Simulation summary

DFT (r2SCAN) gives K2GeBr4 (space group C2/m) a lattice constant a of 13.45 Å, a lattice constant b of 4.242 Å, a lattice constant c of 8.877 Å, a density of 3.485 g/cm³, a mean distance to the nearest neighbour of 2.961 Å and a β of the conventional cell of 117.7 °. DFT (r2SCAN) gives MgHg6Se5Te2 (space group No. 160) a lattice constant a of 4.442 Å, a lattice constant c of 75.85 Å, a density of 7.217 g/cm³, a mean distance to the nearest neighbour of 2.689 Å, a shortest distance from Mg to its first shell of neighbours of 2.567 Å and a longest distance from Mg to its first shell of neighbours of 2.754 Å. DFT (r2SCAN) gives Mo2Sn3Sb (space group No. 42) a lattice constant a of 5.495 Å, a lattice constant b of 9.438 Å, a lattice constant c of 9.595 Å, a density of 8.941 g/cm³ and a mean distance to the nearest neighbour of 2.842 Å. r2SCAN+D3(BJ) gives TiPtS2Se2 (space group P3m1) (-3% uniaxial strain along [1-100]) a lattice constant a of 3.484 Å, a lattice constant c of 11.42 Å, a density of 6.313 g/cm³, a mean distance to the nearest neighbour of 2.428 Å, a shortest distance from Se to its first shell of neighbours of 2.461 Å and a longest distance from Se to its first shell of neighbours of 2.581 Å. DFT (r2SCAN) predicts that MgZn3S3Se (space group Amm2) (-2% biaxial strain in the (001) plane) has a lattice constant a of 3.827 Å, a lattice constant b of 7.666 Å, a lattice constant c of 11.33 Å, a density of 3.952 g/cm³, a mean distance to the nearest neighbour of 2.348 Å and a shortest distance from Se to its first shell of neighbours of 2.434 Å. hybrid DFT (HSE06) gives Ca2SnSe3 (space group No. 164) a lattice constant a of 4.225 Å, a lattice constant c of 10.44 Å, a density of 4.486 g/cm³, a mean distance to the nearest neighbour of 2.987 Å and a mean distance from Se to its 6 nearest neighbours of 2.996 Å. DFT (r2SCAN) gives Ti3Co2Ir3 (space group P-62m) (-2.4% uniaxial strain along [0001]) a lattice constant a of 6.629 Å, a lattice constant c of 2.837 Å, a density of 12.89 g/cm³, a mean distance to the nearest neighbour of 2.508 Å, a shortest distance from Ir to its first shell of neighbours of 2.590 Å and a longest distance from Ir to its first shell of neighbours of 2.837 Å. DFT (r2SCAN) gives SrAgSi3 (space group No. 42) a lattice constant a of 6.207 Å, a lattice constant b of 6.211 Å, a lattice constant c of 10.24 Å, a density of 4.709 g/cm³, a mean distance to the nearest neighbour of 2.684 Å and a mean distance from Ag to its 5 nearest neighbours of 2.567 Å. hybrid DFT (HSE06) predicts that NaCdIrH6 (space group F-43m) (at 2.5 GPa) has a lattice constant a of 6.867 Å, a density of 6.844 g/cm³, a mean distance to the nearest neighbour of 1.828 Å, a shortest distance from Cd to its first shell of neighbours of 2.429 Å, a longest distance from Cd to its first shell of neighbours of 2.429 Å and a change in volume of -3.815 %. hybrid DFT (HSE06) predicts that BaSr3S4 (space group P4/mmm) has a lattice constant a of 4.346 Å, a lattice constant c of 12.26 Å, a density of 3.788 g/cm³ and a mean distance to the nearest neighbour of 3.014 Å. DFT (r2SCAN) gives SnSi2 (space group No. 141) (-2.25% biaxial strain in the (001) plane) a lattice constant a of 4.008 Å, a lattice constant c of 17.85 Å, a density of 4.050 g/cm³, a mean distance to the nearest neighbour of 2.439 Å, a shortest distance from Si to its first shell of neighbours of 2.380 Å and a longest distance from Si to its first shell of neighbours of 2.558 Å. r2SCAN+D3(BJ) gives Hf2TaSe4Te2 (space group No. 156) (-0.5% uniaxial strain along [1-100]) a lattice constant a of 3.719 Å, a lattice constant c of 19.30 Å, a density of 7.942 g/cm³, a mean distance to the nearest neighbour of 2.683 Å, a shortest distance from Hf to its first shell of neighbours of 2.634 Å and a longest distance from Hf to its first shell of neighbours of 2.862 Å. DFT (r2SCAN) predicts that GaAl7N4P4 (space group No. 160) has a lattice constant a of 3.466 Å, a lattice constant c of 69.54 Å, a density of 3.019 g/cm³ and a mean distance to the nearest neighbour of 2.054 Å. Measurements on unstrained CdSnAs2 (chalcopyrite, I-42d) find a density of 5.71 g/cm³ (298 K). DFT (r2SCAN) predicts that CdSnAs2 (cadmium tin diarsenide) (space group No. 115) (+2.4% biaxial strain in the (001) plane) has a lattice constant a of 4.381 Å, a lattice constant c of 6.030 Å, a density of 5.466 g/cm³, a mean distance to the nearest neighbour of 2.653 Å, a shortest distance from Sn to its first shell of neighbours of 2.671 Å and a longest distance from Sn to its first shell of neighbours of 2.671 Å. Experimentally, KNO2 (phase not stated) has a density of 1.915 g/cm³ (given as specific gravity). hybrid DFT (HSE06) gives KNO2 (potassium nitrite) (space group No. 44) a lattice constant a of 4.128 Å, a lattice constant b of 5.823 Å, a lattice constant c of 6.325 Å, a density of 1.859 g/cm³ and a mean distance to the nearest neighbour of 1.643 Å. Experiment gives YNiSb (F-43m) a = 6.312 Å (diffraction). DFT (r2SCAN) gives half-Heusler YNiSb a lattice constant a of 6.330 Å, a density of 7.053 g/cm³, a mean distance to the nearest neighbour of 2.741 Å and a mean distance from Y to its 4 nearest neighbours of 2.741 Å. DFT (r2SCAN) predicts that Ba2HfFeO6 (space group No. 225) has a lattice constant a of 8.108 Å, a density of 7.540 g/cm³ and a mean distance to the nearest neighbour of 2.162 Å. When WAlO4 (C2/m) is measured, a = 9.069, b = 5.705, c = 4.541 Å (X-ray diffraction, on the paper's own axes). When unstrained WAlO4 (C2/m) is measured, the density is 7.69 g/cm³ (single crystal). hybrid DFT (HSE06) predicts that WAlO4 (space group C2/m) (+1% biaxial strain in the (001) plane) has a lattice constant a of 9.187 Å, a lattice constant b of 5.764 Å, a lattice constant c of 4.509 Å, a density of 7.652 g/cm³, a mean distance to the nearest neighbour of 1.900 Å and a shortest distance from O to its first shell of neighbours of 1.889 Å. In experiments on TaPt2 (Cmcm), a = 8.403, b = 4.785, c = 4.744 Å (diffraction, on the paper's own axes). DFT-PBEsol gives TaPt2 (space group No. 63) a lattice constant a of 8.394 Å, a lattice constant b of 4.797 Å, a lattice constant c of 4.725 Å, a density of 19.94 g/cm³ and a mean distance to the nearest neighbour of 2.707 Å. DFT (r2SCAN) gives CsKAuP (space group No. 11) a lattice constant a of 6.232 Å, a lattice constant b of 6.409 Å, a lattice constant c of 6.737 Å, a density of 5.226 g/cm³, a mean distance to the nearest neighbour of 2.941 Å and a β of the conventional cell of 109.2 °. DFT-PBEsol predicts that Ba3Ti2O7 (space group No. 42) has a lattice constant a of 5.643 Å, a lattice constant b of 21.10 Å, a lattice constant c of 5.651 Å, a density of 6.118 g/cm³, a mean distance to the nearest neighbour of 2.126 Å and a shortest distance from Ba to its first shell of neighbours of 2.716 Å. DFT (r2SCAN) predicts that Cu3TaS2Te2 (space group Cmm2) has a lattice constant a of 7.975 Å, a lattice constant b of 8.298 Å, a lattice constant c of 5.691 Å, a density of 6.093 g/cm³, a mean distance to the nearest neighbour of 2.396 Å and a shortest distance from S to its first shell of neighbours of 2.305 Å. As measured, V2S3 (phase not stated) at ambient pressure has a density of 4.72 g/cm³ (294 K). DFT (r2SCAN) gives V2S3 (divanadium trisulfide) (space group No. 167) (at 2 GPa) a lattice constant a of 5.651 Å, a lattice constant c of 16.61 Å, a density of 4.294 g/cm³, a mean distance to the nearest neighbour of 2.319 Å, a shortest distance from V to its first shell of neighbours of 2.319 Å and a longest distance from V to its first shell of neighbours of 2.372 Å. DFT (r2SCAN) gives CaIn2TiO6 (space group No. 146) (at 9 GPa) a lattice constant a of 5.381 Å, a lattice constant c of 14.16 Å, a density of 5.802 g/cm³, a mean distance to the nearest neighbour of 2.012 Å, a shortest distance from O to its first shell of neighbours of 1.918 Å and a longest distance from O to its first shell of neighbours of 2.199 Å.